Formula & Space group & Functional & Computed band-gap energy [eV] & experiment \\
\hline
Zn2InGaO5 & P63/mmc & HSE06 & 3.06 & band gap = 3.23 eV (powder, optical gap) \\
PdGeTe & F-43m, no. 216 & r²SCAN & 0.00 & - \\